Computed values

Sr₂InGe (space group P2₁/m), (101̄)-oriented surface
functional: r²SCAN+rVV10
surface energy: 0.49 J/m2

GdRuPO (space group P4/nmm)
functional: r2SCAN meta-GGA
theoretical band gap: 0.00 eV

Li2Sm2Si3 (space group Cmcm), (111) surface
functional: r2SCAN meta-GGA
work function: 2.96 eV

Tb₃Sb₅O₁₂ (space group I4̄3m)
functional: r2SCAN meta-GGA
volume: 15.8 Å³/atom

hafnon (HfSiO₄), temperature: 300
functional: Boltzmann equation in the hybrid HSE06
mean lattice thermal conductivity at 300 K by the Boltzmann equation in HSE06: 19.97 W/(m K)
lattice thermal conductivity in its worst direction at 300 K by the Boltzmann equation in HSE06: 18.85 W/(m K)
ratio of the best direction's lattice thermal conductivity to the worst's at 300 K by the Boltzmann equation in HSE06: 1.18
mean width of the phonons, as a share of their frequency, at 300 K by the Boltzmann equation in HSE06: 1.00 %
measured: thermal conductivity 11 W/(m K) (polycrystal, 295 K)

BiMnAlO₅ (space group Pbam), (010)-oriented surface
functional: r²SCAN+U
surface energy: 1.11 J/m2

orthorhombic SiP (space group Cmc21)
functional: r²SCAN+rVV10
theoretical band gap: 1.41 eV
measured: band gap 1.71 eV

Ti₃GeO₈ (space group C222)
functional: DD-r²SCANH with spin-orbit coupling
theoretical band gap: 4.42 eV

Zr₃MoN₆ (space group Cmc2₁)
functional: r2SCAN meta-GGA
magnetic moment: 0.00 μB/atom

NaAgV₂O₄F₄ (space group P2/c)
functional: r2SCAN meta-GGA
formation energy: -2.55 eV/atom

Zr₄N (space group P3̄m1)
functional: r2SCAN meta-GGA
formation energy: -0.78 eV/atom

BaAg2MnV2O8 (space group P-3), (01-12) surface
functional: r²SCAN+U
surface energy: 0.63 J/m2